Computed values

W5O11(PO4)2 (space group P21) was studied in r²SCAN+U, where its first-neighbor distance r(P–O) equals 1.52 Å and its first-neighbor distance r(W–O) equals 1.81 Å. Within r²SCAN+rVV10 shifted to the HSE06 gap, Cs2(C6HO4Cl2)2(C6H2O4Cl2)·6H2O (space group P-1, No. 2) is found to have an index of refraction at 589 nm along a principal axis tilted 61° from b of 2.26, a RI at 589 nm (vibration direction 24° from a) of 2.30 and a principal refractive index at 589 nm (axis inclined 24° to c) of 3.17. Within DFT-r2SCAN, Sr3IrO6 (space group P21/c) is found to have a Weiss temperature θW of -149 K. Within DFT-r2SCAN, BaPF (space group Cmcm) is found to have an average volume per atom of 22.4 A^3/atom. SrIn3 (space group Cmcm, No. 63) was studied in DFT-r2SCAN, where its bandwidth of hyperbolic dispersion equals 0.00 eV and its mean imaginary part of the interband dielectric function from 800 to 2500 nm equals 42. Bi6MgO4(PO4)4 (space group P-1, No. 2) was studied in r²SCAN shifted to the HSE06 gap, where its RI at 589 nm (vibration direction 31° from a) equals 2.03, its index of refraction at 589 nm along a principal axis tilted 49° from b equals 2.08 and its principal refractive index at 589 nm (axis inclined 19° to c) equals 2.09. Within DFT-r2SCAN, Zr3Co2Rh (space group P4/mmm, No. 123) is found to have an ε2 at 3 eV excluding the intraband (Drude) term of 17 and an ε2 at 5 eV excluding the intraband (Drude) term of 13. Within DFT-r2SCAN, CsGd(CO3)2 (space group P-1) is found to have a valence band effective density of states Nv at room temperature of 1.4e+21 per cm³, a ΔE to next VB (same spin) of 0.03 eV and an absolute VBM↑–VBM↓ separation of 0.00 eV. When MoTe2 (2H, P63/mmc) is measured, the refractive index is 4.84 (at 1550 nm, in the basal plane, spectroscopic ellipsometry) and the electronic permittivity is 20.3 (in the basal plane, infrared reflectivity). When MoTe2 (P63/mmc) is measured, the size of the birefringence is 1.54 (roughly, negative, for light of 1,550 nm, by spectroscopic ellipsometry, on exfoliated multilayer flakes). 3R-molybdenum ditelluride was studied in r²SCAN+rVV10 shifted to the HSE06 gap, where its long-wavelength refractive index equals 3.87, its electronic contribution to the dielectric constant equals 15.0, its refractive index at 589 nm equals 4.75, its zero-frequency electronic birefringence Δn(0) equals 0.801, its birefringence (λ = 589 nm) equals 0.954 and its direct absorption onset at α = 1 μm⁻¹ equals 1.48 eV. Measurements on MoO3 (Pnma) find a Debye temperature of 340 K (calorimetric, specific heat). Within DFT-r2SCAN, β′-molybdenum(VI) oxide is found to have a B/G of 0.80, a compressional wave velocity of 4.50 km s⁻¹, a shear wave velocity of 3.08 km s⁻¹, a Debye-averaged speed of sound of 3.35 km s⁻¹, a characteristic Debye temperature Θ of 420 K and a glass limit of κ_lat of 1.1 W/m·K. Ca3LaGe2 (space group Pmc2_1, No. 26) was studied in DFT-r2SCAN, where its modulus of rigidity equals 23.4 GPa, its Young's modulus equals 59.3 GPa, its transverse contraction ratio equals 0.27, its mass density equals 3.91 g/cm^3, its bulk modulus (K) equals 42.2 GPa and its elastic anisotropy (universal index) equals 0.20. Within r²SCAN+rVV10, copper indium telluride (space group R3m, No. 160) is found to have an ε2 at 3 eV excluding the intraband (Drude) term of 9.6 and an ε2 at 5 eV excluding the intraband (Drude) term of 10. Within DFT-r2SCAN, Mg2ScNpN4 (space group P2/m, No. 10) is found to have a valence band effective density of states Nv at room temperature of 3.3e+20 per cm³, a ΔE to next VB (same spin) of 0.59 eV and an absolute VBM↑–VBM↓ separation of 1.00 eV. Ag2ScTi2S6 (space group P-31m, No. 162) was studied in DFT-r2SCAN, where its Néel temperature equals 76 K, its T_ord (mean field) equals 124 K, its Weiss temperature θW equals 109 K and its total magnon bandwidth W_mag equals 295 meV. Within DFT-r2SCAN, Pd9InBi2 (space group P4/mmm, No. 123) is found to have a formation energy from the elements of -0.33 eV atom⁻¹. Within r²SCAN+rVV10, NaTl3Np2Te6 (space group C2/m, No. 12) is found to have a zz component of the Na electric-field-gradient tensor in its principal axis system of -0.183 ×10²¹ V/m², an EFG asymmetry parameter η at the Na site of 0.61, a size of the Na NMR quadrupolar coupling CQ of 0.461 MHz and a highest nuclear quadrupole resonance frequency of sodium of 0.244 MHz.